Calculated properties

Within r²SCAN+SOC, L12 Pd<sub>3</sub>Fe (Pm-3m, cubic) (under biaxial strain of +4.5% in the (110) plane) is found to have a magnetization M of 1.11 Bohr magnetons per atom. In the lab, unstrained Pd3Fe (Pm-3m) shows a saturation moment per atom of 1.147 μB (experimental moment per unit cell).

Within HSE, Na4Br3F (Pm-3m) is found to have a calculated E<sub>gap</sub> of 5.75 eV.

Within r²SCAN, V3CrRu4 (Im-3m) is found to have a magnetization M of 0.56 Bohr magnetons per atom.

Within r²SCAN, Cu<sub>2</sub>Ru<sub>2</sub>LaC (P4/mmm, tetragonal) is found to have an E<sub>form</sub> of -0.12 eV atom⁻¹.

ordered W<sub>1.5</sub>Mo<sub>1.5</sub>Al (R32, rhombohedral) was studied in r²SCAN, where its DOS near E<sub>F</sub> (about ±0.2 eV) equals 0.426 states/eV per atom.

SnCdCuAgS<sub>4</sub> (I-4, tetragonal) was studied in r²SCAN, where its V/N equals 22.8 Å³/atom.

Within HSE, CaNaClBr<sub>2</sub> (Cmcm, orthorhombic) is found to have an E<sub>form</sub> of -2.13 eV atom⁻¹.

Ba<sub>2</sub>NF (R-3m, rhombohedral) (6 GPa) was studied in GGA-PBEsol, where its lowest zone-center optical phonon frequency (negative if imaginary) equals 53.58 cm-1.

InSc<sub>6</sub>N<sub>7</sub> (Immm, orthorhombic) was studied in HSE, where its E<sub>form</sub> equals -1.74 eV atom⁻¹.

Within r²SCAN, Fe<sub>4</sub>V (I4/mmm, tetragonal) (remark: doubtful) is found to have a lowest zone-center optical phonon frequency (negative if imaginary) of 163.9 cm-1.

ordered Cd<sub>0.5</sub>Hg<sub>0.5</sub>S (R3m, rhombohedral) (1.5 GPa) was studied in GGA-PBEsol, where its V/N equals 24.5 Å³/atom.

Within r²SCAN-L, InAl3P2As2 (R3m) (+1% biaxial strain in the (0001) plane) is found to have a calculated E<sub>gap</sub> of 1.64 eV.

Ga2TeSe (R-3m) was studied in PET-OMAD-S (machine-learned potential), where its bulk elastic modulus equals 58 GPa.

Ru<sub>3</sub>Ti<sub>2</sub>P<sub>2</sub> (R3m, rhombohedral) was studied in PET-MAD-S 1.6 (machine-learned potential), where its E<sub>form</sub> equals -0.79 eV atom⁻¹.

Al<sub>3</sub>Ga<sub>2</sub>N<sub>3</sub>P<sub>2</sub> (R3m, rhombohedral) was studied in PET-OMAD-S (machine-learned potential), where its lowest zone-center optical phonon frequency (negative if imaginary) equals 76.35 cm-1.

Within HSE, PbGe<sub>2</sub>S<sub>2</sub>Se (Cmc2<sub>1</sub>, orthorhombic) (remark: without LO-TO splitting) is found to have a maximum zone-center phonon frequency (no LO-TO splitting) of 315 cm-1.